DFT results

1. Ta3NbRu4Sb4 (P-43m): PBEsol ρ 11.05 g/cm^3, average distance from each atom to its closest neighbor 2.650 angstrom, cell length a 6.123 angstrom, mean bond length at the Ta site for 4-fold coordination 2.650 angstrom, mean bond length at the Nb site for 4-fold coordination 2.655 angstrom
2. rock-salt YS, under biaxial strain of +1.6% in the (001) plane: PBEsol ρ 4.800 g/cm^3, average distance from each atom to its closest neighbor 2.721 angstrom, shortest center-to-vertex distance in the S coordination polyhedron 2.721 angstrom, maximum first-shell bond length around sulfur 2.773 angstrom, out-of-plane strain ε⊥ for the (001) orientation -0.302 %; vs observed: unstrained YS (Fm-3m): density 4.95 g/cm³
3. ordered InP0.75As0.25 (No. 121): PBEsol ρ 4.992 g/cm^3, average distance from each atom to its closest neighbor 2.557 angstrom, cell length a 5.931 angstrom, unit-cell edge length c 11.86 angstrom, mean distance d_avg of the 4 nearest atoms from the As site 2.620 angstrom
4. CaMg2As2 (P-3m1): PBEsol ρ 3.452 g/cm^3, average distance from each atom to its closest neighbor 2.722 angstrom, cell length a 4.338 angstrom, unit-cell edge length c 7.041 angstrom, mean distance d_avg of the 7 nearest atoms from the As site 2.828 angstrom; vs observed: density 3.4 g/cm³ (Al2CaSi2 type, X-ray density), a = 4.34, c = 7.13 Å (CaAl2Si2 type, trigonal, literature diffraction)
5. AgCuTi2 (No. 156): r²SCAN ρ 6.908 g/cm^3, average distance from each atom to its closest neighbor 2.696 angstrom, cell length a 2.915 angstrom, unit-cell edge length c 8.728 angstrom, mean distance d_avg of the 12 nearest atoms from the Ti site 2.840 angstrom
6. strontiofluorite (SrF2): PBEsol ρ 4.355 g/cm^3, average distance from each atom to its closest neighbor 2.496 angstrom, cell length a 5.765 angstrom, mean distance d_avg of the 4 nearest atoms from the F site 2.496 angstrom; vs observed: density 4.24 g/cm³ (fluorite), a = 5.8 Å
7. Sr2TeO (P4/mmm): PBEsol ρ 4.662 g/cm^3, average distance from each atom to its closest neighbor 3.047 angstrom, mean bond length at the O site for 6-fold coordination 3.051 angstrom, mean bond length at the Te site for 6-fold coordination 3.051 angstrom
8. rock-salt HfC (Fm-3m), -0.5% biaxial strain in the (110) plane: PBEsol ρ 13.04 g/cm^3, average distance from each atom to its closest neighbor 2.292 angstrom, shortest center-to-vertex distance in the C coordination polyhedron 2.292 angstrom, maximum first-shell bond length around carbon 2.301 angstrom, out-of-plane strain ε⊥ for the (110) orientation 0.258 %; vs observed: unstrained HfC (fcc, Fm-3m): density 12.67 g/cm³
9. SiTiN2 (No. 166): r²SCAN ρ 5.048 g/cm^3, average distance from each atom to its closest neighbor 1.979 angstrom, cell length a 2.763 angstrom, unit-cell edge length c 15.52 angstrom, mean distance d_avg of the 6 nearest atoms from the Si site 1.893 angstrom
10. Pb2MgS2Se (No. 164): PBEsol ρ 6.773 g/cm^3, average distance from each atom to its closest neighbor 2.831 angstrom, cell length a 4.036 angstrom, unit-cell edge length c 10.11 angstrom, mean distance d_avg of the 6 nearest atoms from the Mg site 2.693 angstrom
11. Cs2GeCl6 (No. 225): r²SCAN ρ 3.328 g/cm^3, average distance from each atom to its closest neighbor 2.614 angstrom, cell length a 10.32 angstrom, mean distance d_avg of the 6 nearest atoms from the Ge site 2.316 angstrom; vs observed: density 3.45 g/cm³ ((NH4)2PtCl6 type, single crystal), a = 10.21 Å
12. Cu2IBr (P-4m2): PBEsol ρ 5.766 g/cm^3, average distance from each atom to its closest neighbor 2.478 angstrom, mean bond length at the Br site for 4-fold coordination 2.455 angstrom, mean bond length at the I site for 4-fold coordination 2.546 angstrom
13. zinc-blende GaAs (F-43m), -1.2% uniaxial strain along [110]: PBEsol ρ 5.324 g/cm^3, average distance from each atom to its closest neighbor 2.443 angstrom, shortest center-to-vertex distance in the As coordination polyhedron 2.443 angstrom, maximum first-shell bond length around arsenic 2.451 angstrom, avg. transverse strain εT 0.256 %; vs observed: unstrained GaAs (F-43m): density 5.3 g/cm³ (298 K)
14. Ta2VCN2 (Amm2): PBEsol ρ 11.50 g/cm^3, average distance from each atom to its closest neighbor 1.995 angstrom, cell length a 2.879 angstrom, lattice parameter b 8.962 angstrom, unit-cell edge length c 5.068 angstrom, mean distance d_avg of the 3 nearest atoms from the V site 1.918 angstrom
15. LiTaF6 (No. 148): PBEsol ρ 4.262 g/cm^3, average distance from each atom to its closest neighbor 1.924 angstrom, cell length a 5.473 angstrom, unit-cell edge length c 13.60 angstrom, mean distance d_avg of the 6 nearest atoms from the Ta site 1.911 angstrom; vs observed: a = 5.32, c = 13.618 Å (299 K, synchrotron powder XRD)
16. Ca4SeO3 (Pm-3m): PBEsol ρ 3.480 g/cm^3, average distance from each atom to its closest neighbor 2.578 angstrom, cell length a 5.156 angstrom, mean bond length at the O site for 6-fold coordination 2.578 angstrom, mean bond length at the Se site for 6-fold coordination 2.578 angstrom
17. Ta3HfC4 (No. 139): PBEsol ρ 14.25 g/cm^3, average distance from each atom to its closest neighbor 2.233 angstrom, cell length a 4.475 angstrom, unit-cell edge length c 8.953 angstrom, mean distance d_avg of the 6 nearest atoms from the Hf site 2.242 angstrom
18. ordered Sc0.5Al0.5N (No. 166): PBEsol ρ 4.252 g/cm^3, average distance from each atom to its closest neighbor 2.111 angstrom, cell length a 3.033 angstrom, unit-cell edge length c 14.70 angstrom, mean distance d_avg of the 6 nearest atoms from the Al site 2.084 angstrom
19. InP, under biaxial strain of +1.5% in the (001) plane: PBEsol ρ 4.706 g/cm^3, average distance from each atom to its closest neighbor 2.557 angstrom, shortest center-to-vertex distance in the In coordination polyhedron 2.557 angstrom, maximum first-shell bond length around indium 2.557 angstrom, out-of-plane strain ε⊥ for the (001) orientation -1.694 %; vs observed: unstrained InP (cubic -43m, F-43m): density 4787 kg/m³
20. Cs3Bi (No. 225): PBEsol (remark: doubtful) ρ 5.201 g/cm^3; vs observed: density 4.92 g/cm³ (β)
21. ordered Rb0.25Li0.75I (No. 221): PBEsol ρ 3.770 g/cm^3, average distance from each atom to its closest neighbor 3.233 angstrom, cell length a 6.467 angstrom, mean bond length at the Rb site for 6-fold coordination 3.233 angstrom, mean bond length at the Li site for 6-fold coordination 3.233 angstrom
22. Al, [110] axis strained uniaxially by +1%: PBEsol ρ 2.754 g/cm^3, average distance from each atom to its closest neighbor 2.828 angstrom, shortest center-to-vertex distance in the Al coordination polyhedron 2.828 angstrom, maximum first-shell bond length around aluminum 2.867 angstrom, avg. transverse strain εT -0.223 %; vs observed: unstrained Al (Fm-3m): density 2.7 g/cm³ (cast)
23. Hf2Ni2SnGe (No. 115): PBEsol ρ 10.69 g/cm^3, average distance from each atom to its closest neighbor 2.551 angstrom, mean bond length at the Sn site for 4-fold coordination 2.593 angstrom, mean bond length at the Ge site for 4-fold coordination 2.529 angstrom
24. Y3ScB8 (P6/mmm): PBEsol ρ 4.851 g/cm^3, average distance from each atom to its closest neighbor 2.113 angstrom, cell length a 6.480 angstrom, unit-cell edge length c 3.747 angstrom, mean bond length at the Y site for 12-fold coordination 2.658 angstrom, mean bond length at the Sc site for 12-fold coordination 2.618 angstrom
25. Mg2Si (No. 225), [110] axis strained uniaxially by -1.5%: PBEsol ρ 2.037 g/cm^3, average distance from each atom to its closest neighbor 2.716 angstrom, shortest center-to-vertex distance in the Mg coordination polyhedron 2.716 angstrom, maximum first-shell bond length around magnesium 2.741 angstrom, avg. transverse strain εT 0.280 %; vs observed: unstrained Mg2Si (antifluorite, Fm-3m): density 1.99 g/cm³
26. B2 IrAl (Pm-3m): PBEsol ρ 13.61 g/cm^3, average distance from each atom to its closest neighbor 2.590 angstrom, cell length a 2.991 angstrom, mean distance d_avg of the 8 nearest atoms from the Ir site 2.590 angstrom; vs observed: density 13.709 g/cm³ (X-ray), a = 2.988 Å (polycrystal, X-ray diffraction)
27. Ga2AlPN2 (No. 119): PBEsol ρ 4.624 g/cm^3, average distance from each atom to its closest neighbor 2.017 angstrom, cell length a 3.410 angstrom, unit-cell edge length c 13.92 angstrom, mean distance d_avg of the 4 nearest atoms from the N site 1.975 angstrom
28. TaW7 (No. 229): PBEsol ρ 19.21 g/cm^3, average distance from each atom to its closest neighbor 2.741 angstrom, cell length a 6.331 angstrom, mean bond length at the W site for 8-fold coordination 2.741 angstrom, mean bond length at the Ta site for 8-fold coordination 2.741 angstrom
29. RuWN (No. 129): r²SCAN ρ 14.31 g/cm^3, average distance from each atom to its closest neighbor 2.308 angstrom, cell length a 2.823 angstrom, unit-cell edge length c 8.702 angstrom, average distance from the Ru site to its first coordination shell 2.682 angstrom
30. ordered InSb0.5P0.5 (No. 115): PBEsol ρ 5.329 g/cm^3, average distance from each atom to its closest neighbor 2.642 angstrom, mean bond length at the P site for 4-fold coordination 2.597 angstrom, mean bond length at the Sb site for 4-fold coordination 2.778 angstrom
31. Hf2TiTaN4 (No. 119): PBEsol ρ 12.47 g/cm^3, average distance from each atom to its closest neighbor 2.186 angstrom, cell length a 4.408 angstrom, unit-cell edge length c 8.796 angstrom, mean distance d_avg of the 6 nearest atoms from the Ta site 2.201 angstrom
32. epsilon-ZrH2 (I4/mmm): PBEsol ρ 5.780 g/cm^3, average distance from each atom to its closest neighbor 2.065 angstrom, cell length a 3.517 angstrom, unit-cell edge length c 4.331 angstrom, mean distance d_avg of the 8 nearest atoms from the Zr site 2.065 angstrom; vs observed: density 5.61 g/cm³ (fct), a = 3.52, c = 4.45 Å (tetragonal)